crystal	space group	theory	remark	result	lab value
monoclinic copper(II) fluoride	-	HSE06	-	highest magnetic moment on any atom 0.82 Bohr magnetons; μ_0M_s 0.00 T; energy of the lowest non-ferromagnetic order relative to the ferromagnetic state -18 meV per magnetic atom	ordered moment = 0.75 μB (for Cu, at 1.9 K, by neutron diffraction, on a powder)
Cu1 F3 Fr1	C2	r2SCAN	-	highest magnetic moment on any atom 0.75 Bohr magnetons; μ_0M_s 0.00 T; energy of the lowest non-ferromagnetic order relative to the ferromagnetic state -14 meV per magnetic atom	-
C1 Ce3 Ge1	Pm-3m	r2SCAN	-	highest magnetic moment on any atom 0.68 Bohr magnetons; μ_0M_s 0.25 T; absolute value of the spin polarization at EF 1 %; energy of the lowest non-ferromagnetic order relative to the ferromagnetic state 28 meV per magnetic atom	-
Co2 Mn4 Si3	Amm2	r2SCAN	-	highest magnetic moment on any atom 3.24 Bohr magnetons; μ_0M_s 1.51 T; absolute value of the spin polarization at EF 44 %; energy of the lowest non-ferromagnetic order relative to the ferromagnetic state 72 meV per magnetic atom	-
Ba4 Fe3 O12 Zr1	P4/mmm	r2SCAN	-	highest magnetic moment on any atom 3.33 Bohr magnetons; μ_0M_s 0.54 T; absolute value of the spin polarization at EF 99 %; energy of the lowest non-ferromagnetic order relative to the ferromagnetic state 20 meV per magnetic atom	-
Ni8Te	I4/mmm	r2SCAN+rVV10	-	highest magnetic moment on any atom 0.64 Bohr magnetons; μ_0M_s 0.45 T; absolute value of the spin polarization at EF 59 %; energy of the lowest non-ferromagnetic order relative to the ferromagnetic state 20.6 meV per magnetic atom	-
Gd2 Mo1 N1 O4	C2/m	PBE	-	highest magnetic moment on any atom 6.80 Bohr magnetons; μ_0M_s 0.00 T; energy of the lowest non-ferromagnetic order relative to the ferromagnetic state -4 meV per magnetic atom	-
Ba1 Co2 O5 Y1	P4/mmm	r2SCAN+U	-	highest magnetic moment on any atom 2.22 Bohr magnetons; μ_0M_s 0.00 T; absolute value of the spin polarization at EF 0.0 %; energy of the lowest non-ferromagnetic order relative to the ferromagnetic state -37 meV per magnetic atom	-
Ag4 Gd1 In1	F-43m	r2SCAN	-	highest magnetic moment on any atom 7.13 Bohr magnetons; μ_0M_s 0.00 T; absolute value of the spin polarization at EF 0.0 %; energy of the lowest non-ferromagnetic order relative to the ferromagnetic state -10 meV per magnetic atom	-
TcO(SO4)·H2O	P-1	r2SCAN	-	highest magnetic moment on any atom 1.27 Bohr magnetons; μ_0M_s 0.00 T; absolute value of the spin polarization at EF 0.0 %; energy of the lowest non-ferromagnetic order relative to the ferromagnetic state -8 meV per magnetic atom	-
Co1 H5 Mn2 Na1 P1	I4mm	r2SCAN+rVV10	-	highest magnetic moment on any atom 3.59 Bohr magnetons; μ_0M_s 0.00 T; energy of the lowest non-ferromagnetic order relative to the ferromagnetic state -289 meV per magnetic atom	-
As3 Mn4 Tl1	P4/mmm	r2SCAN	-	highest magnetic moment on any atom 3.95 Bohr magnetons; μ_0M_s 0.00 T; energy of the lowest non-ferromagnetic order relative to the ferromagnetic state -350 meV per magnetic atom	-
Ba1 Co1 O5 Sm2	Immm	PBE	4f moments left out	highest magnetic moment on any atom 2.11 Bohr magnetons; μ_0M_s 0.00 T; absolute value of the spin polarization at EF 0.0 %; energy of the lowest non-ferromagnetic order relative to the ferromagnetic state -7 meV per magnetic atom	-
Ba2 Mn1 Ni1 O6	R-3m	r2SCAN	the magnetic order is undecided	highest magnetic moment on any atom 2.20 Bohr magnetons; μ_0M_s 0.28 T; absolute value of the spin polarization at EF 100 %; energy of the lowest non-ferromagnetic order relative to the ferromagnetic state 2 meV per magnetic atom	-
NiVCl6	R-3	r2SCAN+rVV10	-	highest magnetic moment on any atom 1.54 Bohr magnetons; μ_0M_s 0.00 T	-
CaFe2F6	Fddd	r2SCAN+U	the magnetic order is undecided	highest magnetic moment on any atom 3.44 Bohr magnetons; μ_0M_s 0.00 T; energy of the lowest non-ferromagnetic order relative to the ferromagnetic state 0.0 meV per magnetic atom	-